Computed values

| crystal | space group | case | method | remark | result | experiment |
|---|---|---|---|---|---|---|
| (210)-oriented cubic AlHf3N4 surface | Pm-3m | - | r2SCAN+rVV10 | - | surface energy γ 1.72 J m⁻² | - |
| hexagonal TiCrC2 | P6_3/mmc | - | r2SCAN+rVV10 | - | G 195 GPa; modulus of elasticity in tension 470 GPa | - |
| ZrRh3Ge2 | P63/mmc | interstitial He | r²SCAN | - | binding energy of a single interstitial He atom -2.79 eV; relaxation volume of one He interstitial 6.0 Å³; change in total magnetization of the cell upon insertion of one He atom 0.00 μB | - |
| (10-11)-oriented trigonal Ni15ZnSi24 surface | P3m1 | non-spin-polarized | r²SCAN | - | surface energy γ 1.64 J m⁻² | - |
| Al2GeTe | I-42d | - | r2SCAN+rVV10 | - | net magnetization 0.00 Bohr magnetons per atom | - |
| Cu2HgSiSeS3 | Cm | pair: Cu Hg | PET-MAD, in a cluster expansion on structures that the potential relaxed and DFT didn't | or higher | temperature of complete disorder from a cluster expansion fitted to a machine-learned potential 4000 K | - |
| orthorhombic Na2HgTe2 | Ibam | - | optB86b-vdW | - | volume 30.9 Å^3/atom | - |
| LaSbO4 | P21/c | - | HSE06 | - | calculated direct band gap 4.96 eV | - |
| delta-gallium selenide | - | - | r2SCAN+rVV10 | - | net magnetization 0.00 Bohr magnetons per atom | - |
| MgHfN2 | I41/amd | - | DD-r2SCANH with spin-orbit coupling | - | calculated energy band gap 1.96 eV | - |
| La4Ni3O10 | Cmce | - | r²SCAN | the magnetic order is undecided | maximum local magnetic moment 1.30 μB; spontaneous magnetization 0.23 T; absolute value of the spin polarization at EF 100 %; energy advantage of parallel spin alignment over the best alternative arrangement 0.0 meV per magnetic atom | - |
| beta-Li3PO4 | Pmn21 | - | r²SCAN | - | volume 9.6 Å^3/atom | volume = 9.72 Å³/atom (diffraction) |
| La3Pd7Ge4 | Immm | - | r²SCAN | - | G 37 GPa; modulus of elasticity in tension 100 GPa | - |
| SrZn2N2 | P-3m1 | - | r²SCAN | - | lowest antisite pair formation energy 3.48 eV | - |
| monoclinic AuAlTeS | Cc | - | HSE06 | - | calculated direct band gap 2.30 eV; bandgap calculated with spin–orbit coupling (SOC) 2.17 eV | - |
| Ti2Ta3B6 | Cmmm | (010) surface | BEEF-vdW, on RPBE's structures | - | E_ads(O) from BEEF-vdW -2.38 eV | - |